formula; symmetry; case; theory; remark; result; lab value
Mo3InO9; P6mm; -; DFT-r2SCAN; -; "a-axis lattice constant 7.281 angstrom; lattice parameter c 4.051 angstrom; density ρ 4.881 g/cm^3; average distance from each atom to its closest neighbor 1.886 angstrom; shortest Mo–neighbor distance in the first coordination shell 1.711 angstrom; maximum distance from Mo to its first-shell neighbors 1.925 angstrom"; -
magnesium metasilicate (MgSiO3); P2_1/c; biaxially strained by +3% in the (100) plane, cell otherwise fixed; MACE-MPA-0 (machine-learned potential); -; "energy difference ΔE with respect to the unstrained lattice 6.476 meV per atom; direction-averaged in-plane stress σip (positive for tension) 3.468 GPa"; -
LaZn4Ga2; Cmmm; at 5 GPa; DFT-HSE06; -; "D(E) averaged from about 0.2 eV below to about 0.2 eV above EF 0.262 states/eV per atom; polycrystalline shear modulus in the Voigt-Reuss-Hill approximation 52.31 GPa; modulus of elasticity (Hill average) 132.7 GPa; VRH Poisson's ratio 0.268; longitudinal acoustic velocity (polycrystalline average) 4.736 km/s; isotropic aggregate VS 2.667 km/s"; -
CSe2; Pnma; -; DFT (LDA); -; theoretical minimum direct band gap 2.474 eV; -
anatase (titanium dioxide); -; strained +1.12% in shear between [001] and [100]; GFN1-xTB (tight binding); doubtful; harmonic average of the effective mass of holes over crystal directions 1.205 m_0; unstrained TiO2 (anatase, I41/amd): hole mass 0.8 m_e
BaZn2Bi2; P-3m1; -; DFT (LDA); -; D(E) averaged from about 0.2 eV below to about 0.2 eV above EF 0.094 states/eV per atom; -
C7H8Cl2O4; C2; -; rVV10; -; mean atomic volume 11 Å^3/atom; volume 11.42 Å³/atom (100 K, diffraction)
Hg3GeO4; P1; -; DFT-HSE06; -; theoretical bandgap 2.9 eV; -
ordered In0.8Al0.2P0.2As0.8; Cm; -; SevenNet-l3i5+D3(BJ) (machine-learned potential); -; "polycrystalline shear modulus in the Voigt-Reuss-Hill approximation 25.36 GPa; modulus of elasticity (Hill average) 66.31 GPa; VRH Poisson's ratio 0.307; hardness (Vickers, empirical estimate) 3.829 GPa; longitudinal acoustic velocity (polycrystalline average) 4.237 km/s; isotropic aggregate VS 2.234 km/s"; -
Gd2CN2O2; P-3m1; (0001) biaxial strain, ε = -0.75%; HSE06+BSE; doubtful; "binding energy E_bind of the lowest momentum-direct exciton 0.684 eV; RI at 589 nm (incl. excitons) 2.057"; -
C2N2Se3; Pnma; at 1 GPa; DFT (LDA); -; harmonic average of the effective mass of holes over crystal directions 0.841 m_0; -
RuCu3Al3; R3m; -; HISS; -; mean atomic volume 14 Å^3/atom; -
FePdAl2; P4/mmm; -; SevenNet-0 (machine-learned potential); -; mean atomic volume 13 Å^3/atom; -
C10H8ClN3; P-1; -; DFT (LDA); -; E_f -0.1 eV atom⁻¹; -
SbS; P-3m1; (0001) biaxial strain, ε = -0.5%; r²SCAN+D4; -; "energy difference ΔE with respect to the unstrained lattice 0.370 meV per atom; direction-averaged in-plane stress σip (positive for tension) -0.458 GPa"; -
Ti2Nb2Ge3; R-3m; -; DFT-r2SCAN; -; mean atomic volume 18 Å^3/atom; -
Hf3NbC2Si2; P-6m2; -; DFT-PBEsol; doubtful: two programs disagree under PBEsol; Im(ñ) at 589 nm 2.601; -
ordered W0.5Mo0.5Se0.25Te1.75; P3m1; -1% [1-100] uniaxial strain; TASK; doubtful; harmonic average of the effective mass of holes over crystal directions 0.709 m_0; -
Ca3Zn2Ga; P-3m1; +0.5% biaxial strain in the (10-10) plane; DFT-PBEsol; -; mean atomic volume 24 Å^3/atom; -
Sr2GaTe4; P2_1/m; -; DFT-PBEsol; -; E_f -1.0 eV atom⁻¹; -
Ca4Cd2As2BiSb; Cm; -; PBE0; -; theoretical bandgap 1.6 eV; -
cesium hexafluorobromate (CsBrF6); R-3m; +3% [0001] uniaxial strain; DFT-r2SCAN; doubtful; conduction-band effective mass 1.88 m_0; -
Zr3C2N; Immm; -; DFT-r2SCAN; -; D(E) averaged from about 0.2 eV below to about 0.2 eV above EF 0.194 states/eV per atom; -
Zr3NiGe2Si2; Pmm2; at 20 GPa; DFT-r2SCAN; -; D(E) averaged from about 0.2 eV below to about 0.2 eV above EF 0.341 states/eV per atom; -
Ga2Al5Sb7; R3m; (0001) biaxial strain, ε = +1%; DFT-r2SCAN; -; "a-axis lattice constant 4.409 angstrom; lattice parameter c 74.38 angstrom; density ρ 4.483 g/cm^3; average distance from each atom to its closest neighbor 2.673 angstrom; shortest Ga–neighbor distance in the first coordination shell 2.657 angstrom; maximum distance from Ga to its first-shell neighbors 2.687 angstrom"; -
TiSnS2Te2; P-3m1; -; r²SCAN+rVV10; -; mean atomic volume 26 Å^3/atom; -
MgZrPdAg; F-43m; -; MS-B86bl; -; mean atomic volume 18 Å^3/atom; -
Ga5N2PAs2; R3m; -; SOGGA; doubtful: it includes the strain energy of another functional's geometry; E_f -0.1 eV atom⁻¹; -
CeMgPO; R-3m; -; DFT-PBEsol; -; magnetic moment per atom 0.2 μB/atom; -
Au2CuAsO4; P1; -; DFT-PBEsol; -; mean atomic volume 14 Å^3/atom; -
niobium diarsenide (NbAs2); C2/m; (100) biaxial strain, ε = -1%; LC-ωPBE; doubtful; theoretical minimum direct band gap 2.668 eV; -
Mn4P3; C2/m; constrained to the Mn4As3 lattice; PBEsol+DMFT; -; "largest persistent d-electron local moment in the paramagnet 2.651 μ_B; largest instantaneous d-shell magnetic moment 3.038 μ_B"; -